DFT results

With revPBE, we obtain for CuSiO3·H2O (R-3) an isotropic shear modulus of 37.1 GPa, an isotropic Young's modulus of 96.6 GPa, an isotropic Poisson's ratio of 0.303, an elastic constant C11 of 131 GPa, an elastic constant C12 of 59.0 GPa and an elastic constant C13 of 52.4 GPa.
With B3LYP, we obtain for Cd2EuP2 (No. 164) a lattice constant a of 4.410 Å and a lattice constant c of 7.351 Å. Experiment gives it a = 4.325, c = 7.177 Å (trigonal CaAl2Si2-type, 298 K, XRD).
Calculations on GeNa2S4Sr (No. 161) with r2SCAN+D3 yield a lattice constant a of 23.423 Å and a lattice constant c of 6.899 Å. Experimentally, it has a = 23.543, c = 6.946 Å (296 K, diffraction).
Calculations on zincblende boron monoarsenide with PBE+D3 yield an isotropic shear modulus of 131 GPa, an isotropic Young's modulus of 300 GPa, an isotropic Poisson's ratio of 0.141, an elastic constant C11 of 278 GPa, an elastic constant C12 of 69.9 GPa and an elastic constant C13 of 69.9 GPa. Experiment gives it a shear modulus of 128 GPa (zinc blende, single crystal, from measured elastic constants), a Young's modulus of 388 GPa (cubic, single crystal), a Poisson's ratio of 0.22 (cubic), a C11 of 285 GPa (zinc blende, single crystal, surface acoustic waves and picosecond ultrasonics) and a C12 of 76 GPa (single crystal, 295 K, picosecond interferometry).
Calculations on rutile chromium(IV) oxide with PBE+U yield a lattice constant a of 4.462 Å and a lattice constant c of 2.960 Å. Measurements on CrO2 (P42/mnm) find a = 4.41 Å.
With rev-vdW-DF2, we obtain for tetragonal barium molybdate(VI) an isotropic shear modulus of 25.5 GPa, an isotropic Young's modulus of 67.4 GPa, an isotropic Poisson's ratio of 0.320, an elastic constant C11 of 96.0 GPa, an elastic constant C12 of 55.5 GPa and an elastic constant C13 of 44.2 GPa.
Calculations on Ag2O2Pd (No. 71) with r2SCAN yield a formation energy of -0.31 eV per atom.
Calculations on monoclinic indium orthotantalate (at the r2SCAN geometry) with mTASK yield a computed least direct gap of 5.34 eV.
With revPBE, we obtain for Ba4O10Ru3 (No. 64) a bulk modulus of 88 GPa. In experiments on it, the bulk modulus is 113.3 GPa (X-ray diffraction to 5.4 GPa).
Calculations on L21 GaNi2Ti with rVV10 yield a formation energy of -0.51 eV per atom. As measured, it has a formation enthalpy of -170 kJ/mol (give or take 0.023, by high-temperature direct reaction calorimetry).
Calculations on Cu2CoSnS4 (I-42m) with r2SCAN+rVV10 yield a volume of 19.1 Å³ per atom. Experimentally, Cu2CoSnS4 (I-42m) has a volume of 19.63 Å³/atom (diffraction).
Calculations on cubic caesium lead chloride with vdW-DF2 yield a computed least direct gap of 2.38 eV.
Calculations on 1T-vanadous chloride with RPBE (remark: it relaxed far from the starting structure) yield a volume of 27.8 Å³ per atom.
With revPBE, we obtain for NaGe3P3 (Pmc21) a volume of 24.4 Å³ per atom. In the lab, it shows a volume of 22.51 Å³/atom (93 K, diffraction).
With HSEsol, we obtain for AsCuPbS3 (No. 31) a lattice constant a of 7.559 Å, a lattice constant b of 8.020 Å and a lattice constant c of 8.797 Å. In experiments on it, a = 7.636, b = 8.081, c = 8.747 Å (diffraction, on the paper's own axes).
Calculations on Ca10Ge16B6O51 (Pba2) with LDA yield a lattice constant a of 14.920 Å, a lattice constant b of 26.035 Å and a lattice constant c of 4.676 Å.
Calculations on PrH2 (Fm-3m) with vdW-DF3-opt2 yield a formation energy of -0.67 eV per atom. Experiment gives PrH2 (Fm-3m) a formation enthalpy of -0.685 eV/atom (298 K).
Calculations on MgAgAs-type ErPdSb with BLYP yield a bulk modulus of 79 GPa.
Calculations on body-centered cubic elemental potassium with MS2 yield a volume of 74.1 Å³ per atom. Experimentally, it has a volume of 75.62 Å³/atom (diffraction).
Calculations on Cs2P2Se6Sn (No. 14) with LAK (remark: it relaxed far from the starting structure) yield a volume of 35.2 Å³ per atom. Measurements on it find a volume of 32.97 Å³/atom (293 K, diffraction).
With SCAN, we obtain for monoclinic strontium chromate(VI) a volume of 14.1 Å³ per atom. When it is measured, the volume is 14.26 Å³/atom (diffraction).
With r2SCAN+U, we obtain for orthoferrite SmFeO3 (Pnma) a formation energy of -2.84 eV per atom. When it is measured, the formation enthalpy is -1355 kJ/mol (298.15 K, solid-state electrochemical cells and DSC).
With PBE0, we obtain for calcite-type VBO3 (R-3c) a computed band gap of 3.61 eV.
Calculations on niobium(V) fluoride (NbF5) (No. 12) with HSEsol (remark: it relaxed far from the starting structure) yield a formation energy of -3.24 eV per atom. In the lab, NbF5 (C2/m) shows a formation enthalpy of -1810 kJ/mol (298 K).